Simulation summary

With EAM (force field), we obtain for PdPtFe2 in Pmmm, orthorhombic a mean atomic volume of 13.0 Å^3/atom. With DFT-HSE06, we obtain for Al6Ag2NiMo in Amm2, orthorhombic (-1% uniaxial strain along [100]) a mean atomic volume of 15.0 Å^3/atom. Calculations on Co10TiTa in Pmmm, orthorhombic with DFT-r2SCAN (remark: doubtful) yield a mean atomic volume of 11.6 Å^3/atom. Calculations on TaS2 in Pa-3, cubic with rev-vdW-DF2 yield a mean atomic volume of 18.5 Å^3/atom. Experimentally, TaS2 (Fmm2) has a volume of 35.06 Å³/atom (diffraction).